BeCu2I4 (space group I-42m) by MACE-MPA-0 (machine-learned potential) (remark: without LO-TO splitting) => highest optical phonon frequency at Γ 409 cm⁻¹
zinc-blende beryllium selenide (space group F-43m), [001]–[110] shear strain: +1.12% by r²SCAN => strain energy Es 0.474 meV per atom, stress in shear 0.783 GPa
Ca2Zn3Se3TeS (space group Cm) by PET-OMat-S (machine-learned potential) (remark: without LO-TO splitting) => highest optical phonon frequency at Γ 323 cm⁻¹
KLiMgSe2 (space group I-4m2) by PET-OMAD-S (machine-learned potential) => elastic stiffness coefficient c44 3.68 GPa, Poisson's ratio (Voigt–Reuss–Hill average) 0.305
GaAl3P3As (space group Amm2) by PBEsol => mean atomic volume 21 Å^3/atom
NiIrCo2 (space group F222) by HISS (remark: doubtful: the cell isn't fully relaxed) => density of states within about 0.4 eV of the Fermi energy 0.350 states/eV per atom, spin polarisation of the electronic states near the Fermi level -44.20 %, highest spin moment of any atom 2.445 Bohr magnetons
TaSnSSe3 (space group P3m1) by rVV10 (remark: without LO-TO splitting) => highest optical phonon frequency at Γ 302 cm⁻¹
NaGaAs (space group C2/m), +3.38% shear strain between [001] and [010] by M06-SX => calculated smallest valence-to-conduction band gap at the same k-point 1.168 eV, strain energy Es 0.868 meV per atom, stress in shear 0.351 GPa
Li3AgCl4 (space group R3m), ε_biax = +2% in the (0001) plane by evGW@r2SCAN => calculated bandgap energy 6.0 eV
MnP-type platinum silicide, uniaxial [001] strain of +1% by PBEsol (remark: without LO-TO splitting) => highest optical phonon frequency at Γ 402 cm⁻¹
10H-silicon carbide (space group P3m1), ε_biax = +1% in the (10-10) plane by HSE06 => calculated smallest valence-to-conduction band gap at the same k-point 4.089 eV [experimental value: unstrained SiC (3C, F-43m): smallest direct gap 6.0 eV (298 K)]
RaCaBr4 (space group C2/m) by r²SCAN => highest phonon frequency at q = 0 for the cell used in the calculation 169.6 cm⁻¹
Mg3Zn4S7 (space group R3m), cell parameters taken from Mg3Zn4Se7 by r²SCAN => average nearest-neighbor distance ⟨dNN⟩ 2.474 Å, average distance from the S site to its 4 nearest neighbors 2.505 Å
SnGe4C (space group I-4m2) by LDA => density of states within about 0.2 eV of the Fermi energy 0.159 states/eV per atom
L12 TiPd3 (space group Pm-3m) by HSE06 => mean atomic volume 15 Å^3/atom [experimental value: volume 13.94 Å³/atom (diffraction)]
Al5P2AsN2 (space group I-4m2) by HISS => bulk modulus B0 127 GPa